* LaCuO2 (No. 12): PBEsol+U cell volume per atom 18 Å³ per atom [experiment: LaCuO2 (R-3m): volume 18.10 Å³/atom (diffraction)]
* Ru2Al3 (I4/mmm): DFT (LDA) cell volume per atom 13 Å³ per atom